- CsKLaBiTe₄ in P2/m: AM05 volume 40.3 Å^3/atom
- silver aluminum disulfide in Pna2₁, -1.5% axial strain in the [001] direction: PET-OMAD-S+D3(BJ) (machine-learned potential) volume 20.0 Å^3/atom [lab value: unstrained AgAlS2 (P3m1): volume = 18.14 Å³/atom (diffraction)]
- Ba2MgHgO4 in P2/m: PET-OMat-S (machine-learned potential) volume 24.2 Å^3/atom
- LaNi₄Co in Cmmm: DFT-PBEsol volume 13.7 Å^3/atom